Calculated properties

| compound | symmetry | system | functional | remark | result | expt. |
|---|---|---|---|---|---|---|
| 2H-SnS2 | - | S-site P (PS), doped with 12.5% phosphorus and biaxially strained by -1.6% in the (0001) plane | PBE+D3(BJ) | - | c-axis lattice parameter 5.552 Å; average nearest-neighbor distance at the 3-coordinate dopant site 2.582 Å; relative change in volume per atom -5.898 % | - |
| MoWS2Te2 | P3m1 | S-site As (AsS) (next to 3 W), doped with 25% arsenic | rVV10 | doubtful | c-axis lattice parameter 13.23 Å | - |
| Pr | P63/mmc | - | DFT-PBEsol | - | c-axis lattice parameter 5.462 Å; theoretical density 10.20 g/cm3 | Pr (hexagonal ABAC, P63/mmc): density = 6.78 g/cm³ (298 K) |
| In2BAs3 | P3m1, #156 | Zn-on-B substitution, biaxially strained by +3% in the ordered crystal's own (0001) plane, 1 out of 4 | DFT-PBE | doubtful: the cells may differ in a second way, such as a distortion that only some of them made, so their differences needn't come from the stated change | c-axis lattice parameter 10.07 Å; mean distance between the dopant and the closest atom 2.408 Å; relative change in volume per atom 0.803 % | - |
| Al2O3 | R3m | O-site N (NO) (site 2 of 3), doped with 8.33% nitrogen and biaxially strained by -2% in the (0001) plane | DFT-PBE | doubtful | c-axis lattice parameter 18.05 Å; average nearest-neighbor distance at the 4-coordinate dopant site 2.036 Å; relative change in volume per atom 2.271 % | - |
| Zn4NaAs3 | R-3m | Zn-site Li (LiZn) (4-fold site), doped with 25% lithium | DFT-PBEsol | doubtful | c-axis lattice parameter 32.53 Å | - |
| alpha-PbO | P4/nmm | - | rev-vdW-DF2 | doubtful | c-axis lattice parameter 5.038 Å | c = 5.023 Å (300 K, diffraction) |
| tetragonal HfO2 | - | Hf-site Si (SiHf), doped with 25% silicon and biaxially strained by +3% in the (001) plane | DFT-PBEsol | doubtful | c-axis lattice parameter 4.985 Å; relative change in volume per atom -1.825 % | - |
| Ti4WC5 | R-3m | Ti-site Ag (AgTi) (site 2 of 2), doped with 25% silver | DFT-PBEsol | doubtful | c-axis lattice parameter 37.25 Å | - |
| Tl2Ni3S2 | R-3m | S-site Cl (ClS), doped with 25% chlorine | DFT-PBEsol | doubtful | c-axis lattice parameter 13.79 Å | - |
| fully lithiated graphite (LiC6) | - | Li-site Cu (CuLi), -3% (0001) epitaxial strain, dopant fraction 1/6 | DFT-PBEsol | doubtful | c-axis lattice parameter 4.061 Å | - |
| ZnPbO2 | P4mm | - | r2SCAN+rVV10 | doubtful | c-axis lattice parameter 4.118 Å | - |